{"compound": "CoC2N2S2", "system": "2D slab, uniaxial strain of +6% in the sheet plane, transverse to the shortest primitive vector", "method": "MACE-MPA-0 (machine-learned potential)", "remark": "without LO-TO splitting", "highest phonon wavenumber at q = 0 (without LO–TO splitting) [1/cm]": 2042}
{"compound": "sphalerite-type cadmium telluride", "system": "(001) in-plane biaxial strain of +1.5%", "method": "Stillinger-Weber (force field)", "remark": "without LO-TO splitting", "highest phonon wavenumber at q = 0 (without LO–TO splitting) [1/cm]": 168, "experiment": "unstrained CdTe (F-43m): highest zone-centre phonon = 141 cm⁻¹ (Raman scattering)"}
{"compound": "Rb3Cl2I", "space_group": "P-6m2, #187", "system": "same cell size and shape as K3Cl2I", "method": "MACE-MPA-0+D3(BJ) (machine-learned potential)", "remark": "without LO-TO splitting", "highest phonon wavenumber at q = 0 (without LO–TO splitting) [1/cm]": 200}
{"compound": "SnSi4Ge5", "space_group": "Cm", "method": "PET-OMat-S (machine-learned potential)", "remark": "without LO-TO splitting", "highest phonon wavenumber at q = 0 (without LO–TO splitting) [1/cm]": 389}
{"compound": "WPI", "system": "2D slab, isotropic in-plane strain of +1.5%", "method": "MACE-MPA-0 (machine-learned potential)", "remark": "without LO-TO splitting", "highest phonon wavenumber at q = 0 (without LO–TO splitting) [1/cm]": 259}
{"compound": "TiNbAl2", "space_group": "Cmmm, #65", "method": "PBEsol", "remark": "without LO-TO splitting", "highest phonon wavenumber at q = 0 (without LO–TO splitting) [1/cm]": 344}
{"compound": "D03 trimanganese silicide", "method": "SevenNet-l3i5 (machine-learned potential)", "remark": "without LO-TO splitting", "highest phonon wavenumber at q = 0 (without LO–TO splitting) [1/cm]": 338}
{"compound": "α-Sn", "space_group": "Fd-3m", "system": "+1.5% biaxial strain in the (001) plane", "method": "LDA", "remark": "without LO-TO splitting", "highest phonon wavenumber at q = 0 (without LO–TO splitting) [1/cm]": 189, "experiment": "Sn (diamond cubic (alpha-Sn), Fd-3m): highest zone-centre phonon = 198 cm⁻¹ (film, 300 K, Raman spectroscopy)"}
{"compound": "tin dioxide", "space_group": "P3221, #154", "system": "same cell size and shape as TiO2", "method": "PBEsol", "remark": "without LO-TO splitting", "highest phonon wavenumber at q = 0 (without LO–TO splitting) [1/cm]": 793, "experiment": "unstrained SnO2 (rutile, P42/mnm): highest zone-centre phonon = 777 cm⁻¹ (single crystal, B2g mode)"}
{"compound": "ZrMoS4", "space_group": "P-6m2, #187", "method": "PBE+D3(BJ)", "remark": "without LO-TO splitting", "highest phonon wavenumber at q = 0 (without LO–TO splitting) [1/cm]": 426}
{"compound": "PbHgSe2", "system": "2D slab, isotropic in-plane strain of +1.5%", "method": "PET-MAD-S 1.6 (machine-learned potential)", "remark": "without LO-TO splitting", "highest phonon wavenumber at q = 0 (without LO–TO splitting) [1/cm]": 169}
{"compound": "Ti4NbN5", "space_group": "C2/m", "method": "GFN1-xTB (tight binding)", "remark": "without LO-TO splitting", "highest phonon wavenumber at q = 0 (without LO–TO splitting) [1/cm]": 472}
{"compound": "MgIn2N2F2", "space_group": "F-43m, #216", "method": "SevenNet-0 (machine-learned potential)", "remark": "without LO-TO splitting", "highest phonon wavenumber at q = 0 (without LO–TO splitting) [1/cm]": 587}
{"compound": "titanium orthosilicate", "space_group": "P63mc, #186", "method": "PBE", "remark": "without LO-TO splitting", "highest phonon wavenumber at q = 0 (without LO–TO splitting) [1/cm]": 1108}
{"compound": "PtCuAl4", "space_group": "P4/mmm, #123", "method": "EAM (force field)", "remark": "without LO-TO splitting", "highest phonon wavenumber at q = 0 (without LO–TO splitting) [1/cm]": 331}
{"compound": "VW3", "space_group": "Cmmm", "system": "+2.4% biaxial strain in the (010) plane, other dimensions held", "method": "PET-OMAD-S (machine-learned potential)", "remark": "without LO-TO splitting", "highest phonon wavenumber at q = 0 (without LO–TO splitting) [1/cm]": 242}